ordered W0.5Mo0.5S1.75Se0.25 (Cm), +1% uniaxial strain along [001], other dimensions held by PBE+D3(BJ) → computed smallest direct gap 1.428 eV
gallium aluminum nitride Ga6AlN7 (C2/m), +0.5% biaxial strain in the (100) plane by HSE06@PBE → computed smallest direct gap 2.033 eV
WMo2S6 (Cm), -0.75% uniaxial strain along [010] by HSE06@PBE → computed smallest direct gap 2.031 eV
cadmium tin oxide CdSnO3 (R32) by HSE06@PBE → computed smallest direct gap 1.938 eV [measured: CdSnO3 (Pnma): band gap 3.0 eV (powder)]
cesium sodium gold chloride Cs2NaAuCl6 (I4/mmm), +1.2% biaxial strain in the (110) plane by PBEsol → computed smallest direct gap 1.053 eV
sodium yttrium chloride Na3YCl6 (R-3) by PBE → computed smallest direct gap 5.390 eV
Sb2STe2 (R3m), +1% biaxial strain in the (0001) plane, other dimensions held by r2SCAN+rVV10 → computed smallest direct gap 0.552 eV
cubic perovskite MgKF3, +3.6% biaxial strain in the (001) plane by GW (G0W0@PBE) → computed smallest direct gap 10.97 eV
ordered Sc0.4In0.4Al0.2N (R3m), -0.8% biaxial strain in the (0001) plane by PBEsol → computed smallest direct gap 1.450 eV
GeSi2O6 (C2) by HSE06@PBE → computed smallest direct gap 6.868 eV
lithium niobium sulfide LiNbS3 (P4mm) by HSE06 (remark: doubtful: the gap is so narrow that the bands may be crossed or inverted) → computed smallest direct gap 1.214 eV
tin silicide SnSi2 (C2/m) by PBE → computed smallest direct gap 0.588 eV
PbGeO2 (Cmc21), on the lattice of SnGeO2 by HSE06@PBE → computed smallest direct gap 2.583 eV
scandium indium gallium oxide ScIn2GaO6 (P-6m2), at 8 GPa by GW (G0W0@PBE) → computed smallest direct gap 3.405 eV
lead zinc selenide Pb6ZnSe7 (R-3m) by HSE06 → computed smallest direct gap 0.532 eV
ordered W0.5Mo0.5Se2 (P-3m1), +1% biaxial strain in the (0001) plane by PBE+D3(BJ) → computed smallest direct gap 1.216 eV [measured: unstrained W0.5Mo0.5Se2 (alloy, P63/mmc): smallest direct gap 1.6 eV (80 K, reflectance)]